Relaxed structures from a DFT study of BAs (F-43m) with C on 6.25% of the B sites (2.3×10²¹ cm⁻³); periodic array of neutral dopants, at the undoped r2SCAN lattice

They can include metastable forms, forms that only their symmetry keeps from distorting, and reference structures, such as a clean host or a free molecule. Many lattices were held, and may come from another functional.

A doped cell (B15CAs16), relaxed in r2SCAN on the undoped crystal's lattice:
{"group": "I-43m", "cell": {"a": 9.569}, "sites": [["As", "8c", 0.1249, 0.1249, 0.1249], ["As", "24g", 0.1251, 0.3743, 0.3743], ["B", "6b", 0, 0, 0.5], ["B", "24g", 0.0011, 0.2492, 0.7508], ["C", "2a", 0, 0, 0]]}
